Simulation summary

BaPbSn2O6 [P4/mmm], (001)-plane biaxial strain: +0.8%
functional: PBE
E_strain: 1.403 meV/atom
average in-plane stress (tensile positive): 2.168 GPa

Fe6GaSn [P-6m2], magnetic moments reversed on every other (0001) plane
functional: PBE
density of states N(E) averaged over approximately EF ± 0.2 eV: 1.123 states/eV per atom
spin polarization near the Fermi level: -0.88 %
max. atomic spin moment ms: 1.876 μB

Sr3Ir2O7 [Ccce], uniaxial [100] strain of +1%
functional: SevenNet-l3i5 (machine-learned potential)
E_strain: 0.430 meV/atom
uniaxial stress (tension positive): 1.019 GPa

Si5GeN8 [Cc], +2% biaxial strain in the (001) plane, other dimensions held
functional: r²SCAN
mh* (harmonic average over directions): 1.354 m0
average in-plane stress (tensile positive): 10.44 GPa

Mg2CdHg2Te5 [I-4m2]
functional: PBE
mh* (harmonic average over directions): 0.178 m0

HfO2 [Pnma]
functional: PBE
remark: doubtful; without LO-TO splitting
maximum zone-center phonon frequency (no LO-TO splitting): 951 cm-1
experiment: HfO2 (P21/c): highest zone-centre phonon 773 cm⁻¹ (Raman scattering)

As2Sb2SeSTe4 [Imm2]
functional: PBEsol
volume: 26.2 A^3/atom

CsMg2V3O10 [P4/mmm]
functional: PBE+U
volume: 12.8 A^3/atom

LiBiHfZrO6 [F-43m], at 9 GPa
functional: PET-OMat-S (machine-learned potential)
volume: 13.3 A^3/atom

NiSi2 [Fm-3m], uniaxial ε_[001] = -3%, ε⊥ = 0
functional: PBE
density of states N(E) averaged over approximately EF ± 0.2 eV: 0.288 states/eV per atom
average band velocity magnitude at EF: 6.358 10⁵ m/s

NaInSnO4 [Pmc2_1]
functional: PBEsol
remark: doubtful
mh* (harmonic average over directions): 3.200 m0

ordered Si0.5Ge0.5 [P-3m1], (0001)-plane biaxial strain: +1.5%
functional: HSE06
theoretical bandgap energy: 0.63 eV
experiment: Si0.5Ge0.5 (alloy, amorphous): optical gap 1.43 eV (film, hydrogenated a-Si,Ge:H, about 50 at.% Ge, magnetron sputtered, Tauc plot)

Ni6B2Pb5 [P-62m]
functional: PBE
E_f: 0.02 eV atom⁻¹

Cu2CdZnO4 [P4/mmm]
functional: WC
remark: doubtful: it includes the strain energy of another functional's geometry
E_f: -0.71 eV atom⁻¹

TiSiC2 [P3m1]
functional: PET-OMAD-S+D3(BJ) (machine-learned potential)
E_f: -0.09 eV atom⁻¹

zinc blende AlAs, -3% (001) biaxial strain, out-of-plane dimension fixed
functional: PBE
theoretical minimum vertical band gap: 2.186 eV
experiment: unstrained AlAs (zincblende, F-43m): smallest direct gap 2.95 eV (300 K)